majindeite (Mg<sub>2</sub>Mo<sub>3</sub>O<sub>8</sub>), compare: elements / DFT (PBEsol) / GGA-PBEsol atomic volume: 10.90 Å^3/atom / PBEsol formation energy: -2.304 eV/atom; vs experiment: volume 10.93 Å³/atom (293 K, diffraction)
HfZr<sub>2</sub>Se<sub>4</sub> (Pnnm), compare: mixture / DFT (PBEsol) / GGA-PBEsol atomic volume: 21.62 Å^3/atom / PBEsol formation energy: -1.369 eV/atom
TaNbOs8 (C2), compare: mixture / DFT (PBEsol) / GGA-PBEsol atomic volume: 14.56 Å^3/atom / PBEsol formation energy: -0.108 eV/atom
Dy<sub>2</sub>ScGe<sub>2</sub> (P4/mbm), compare: mixture / DFT (PBEsol) (remark: 4f levels left out) / GGA-PBEsol atomic volume: 22.00 Å^3/atom / PBEsol formation energy: -0.888 eV/atom